Q: What does PBE0 give for zirconium tetrachloride (ZrCl4) (P-1, No. 2)?
A: The computed widest gap in the density of states around EF is 5.599 eV and the computed energy gap between occupied and unoccupied states is 5.599 eV.

Task: estimate the DFT (r2SCAN) result for a (11-20)-oriented Ge2SbAuTe5 surface (P3m1, No. 156) (8.6 Å film) (remark: doubtful: it includes the strain energy of another functional's geometry).
Answer: specific surface energy 0.17 J/m²

Q: What does HSEsol give for a (001)-oriented SnOS surface (P2_13, No. 198) (11.5 Å film)?
A: The electron affinity is 5.06 eV.

In experiments on SiO2 (amorphous), the ionisation energy is 9.4 eV.
Task: estimate the HSE06@PBE result for a (001)-oriented cristobalite silica surface (P4_12_12, No. 92) (8.6 Å film).
Answer: valence band maximum below the vacuum level 9.26 eV

Task: estimate the PBE+D3(BJ) result for a nanosheet of ordered MoS0.75Te1.25 (Pm, No. 6) (2 layers).
Answer: average nearest-neighbor distance 2.560 Å, thickness excluding van der Waals radii 23.98 Å and average layer-to-layer distance 13.44 Å

Q: What does DFT-PBE give for a (11-20)-oriented CuTa surface (R-3m, No. 166) (9.7 Å film) (remark: doubtful)?
A: The mean density of states in a window of roughly ±0.2 eV centred on EF is 0.753 states/eV per atom.

Q: What does HSE06@PBE give for cubic cesium hexabromostannate?
A: The computed band gap is 2.35 eV.

Q: What does RPBE give for a (100)-oriented C54 titanium digermanide surface (Fddd, No. 70) (6.3 Å film)?
A: The work function φ is 3.90 eV.

Q: What does DFT-PBEsol give for InGe2NbO8 (I-4m2, No. 119)?
A: The formation enthalpy is -1.92 eV atom⁻¹.

Q: What does DFT-PBEsol give for In substituting for Si in NiSi2 (Fm-3m) (1 in 16)?
A: The mean density of states in a window of roughly ±0.4 eV centred on EF is 0.289 states/eV per atom.

Task: estimate the MACE-MPA-0 (machine-learned potential) result for SnTiCa2O6 (P4/mmm, No. 123).
Answer: formation enthalpy -2.72 eV atom⁻¹

Task: estimate the DFT (r2SCAN) result for the (110) surface of TiCo2Be (Fm-3m) (5.9 Å film).
Answer: mean density of states in a window of roughly ±0.2 eV centred on EF 0.880 states/eV per atom

Q: What does MACE-MPA-0 (machine-learned potential) give for a neutral magnesium vacancy in ordered Mg0.25Zn0.75Te (P-43m, No. 215) (32-atom cell, from the pure elements)?
A: The energy of formation is 2.48 eV.

Q: What does DFT-PBE give for Sn2ZnMgO6 (Pmc2_1, No. 26)?
A: The atomic volume is 11.4 Å³ per atom.

Task: estimate the DFT (r2SCAN) result for a calcium-on-magnesium substitution in dolomite-type CdMgC2O6 (1 in 4).
Answer: substitution energy -0.56 eV

Q: What does optB88-vdW give for a (10-10)-oriented film of GaAl5N6 (about 9 Å thick ({11-20} on the underlying hexagonal axes))?
A: The electron affinity is 3.10 eV.

Task: estimate the DFT (LDA) result for GaInAl2Te4 (I222, No. 23) (remark: doubtful: it includes the strain energy of another functional's geometry).
Answer: mixing energy relative to In3GaTe4 and Al3GaTe4 in the I-42m structure -41.95 meV atom⁻¹

Q: What does DFT (r2SCAN) give for La substituting for Ca in Ca2BiNbO6 (Amm2) (1 in 8)?
A: The mean dopant-site bond length (CN = 5) is 2.372 Å and the atomic volume change ΔΩ/Ω0 is 2.497 %.

Task: estimate the DFT-PBE result for a (11-20)-oriented film of Al2CaSi2 (about 8 Å thick).
Answer: computed minimum direct band gap 0.822 eV

Experiment gives KMgF3 (Pm-3m) a static permittivity of 5.39 (single crystal, infrared reflectivity at room temperature).
Task: estimate the DFT-PBE result for cubic perovskite potassium magnesium fluoride (Pm-3m, No. 221).
Answer: static dielectric constant 6.9

Q: What does DFT-PBE give for a (010)-oriented Zn2Cd3S2Se3 surface (Cm, No. 8) (6.2 Å film)?
A: The average nearest-neighbor distance is 2.436 Å, the distance between the top and bottom atomic planes of the slab is 4.682 Å and the smallest interatomic separation is 2.276 Å.

Q: What does DFT-PBE give for a (11-20)-oriented rhombohedral antimony surface (R-3m, No. 166) (4.4 Å film)?
A: The average nearest-neighbor distance is 2.899 Å, the distance between the top and bottom atomic planes of the slab is 1.811 Å and the smallest interatomic separation is 2.899 Å.

Q: What does DFT-PBEsol give for a (001)-oriented film of sodium thallide (NaTl) (about 8 Å thick, with Rb for the outermost Na)?
A: The work function φ is 2.10 eV.

Task: estimate the PET-MAD-S 1.6 (machine-learned potential) result for Na2AgSb (Cmcm).
Answer: bulk elastic modulus 24 GPa

Task: estimate the DFT-PBEsol result for a (001)-oriented α-cristobalite-like carbon dioxide surface (4.2 Å film).
Answer: electron affinity 3.81 eV

Task: estimate the DFT (r2SCAN) result for the (001) face of nickel antimony sulfide (NiSbS) (P2_13, No. 198) (5.9 Å film).
Answer: work function φ 4.68 eV

Experimentally, NiSi (Pnma) has a work function of 4.84 eV.
Task: estimate the DFT-PBEsol result for a (001)-oriented B20 nickel monosilicide surface (8.9 Å film).
Answer: work function φ 4.80 eV

Q: What does DFT-PBEsol give for Cd substituting for Ga in InGaPSb (R3m) (25% Cd)?
A: The mean density of states in a window of roughly ±0.4 eV centred on EF is 0.166 states/eV per atom.

Q: What does revPBE+D3(BJ) give for the (11-20) surface of CuPt-ordered GaAlAs2 (R3m) (10.1 Å film)?
A: The electron affinity is 4.27 eV.

Task: estimate the DFT-PBE result for MoW2N3 (Cm, No. 8).
Answer: unit cell dimension a 7.605 Å, unit-cell edge length b 2.872 Å, lattice parameter c 5.755 Å, ρ_calc 13.59 g/cm^3, average nearest-neighbor distance 2.166 Å and conventional unit cell angle β 100.6 °

Q: What does PET-MAD-S 1.6 (machine-learned potential) give for ordered GaAs0.2Sb0.8 (I-4m2, No. 119)?
A: The bulk elastic modulus is 52 GPa.

When ZrBa2O4 (I4/mmm) is measured, a = 4.205, c = 13.587 Å (diffraction).
Q: What does DFT-PBE give for Ruddlesden-Popper ZrBa2O4 (I4/mmm, No. 139)?
A: The unit cell dimension a is 4.225 Å and the lattice parameter c is 13.57 Å.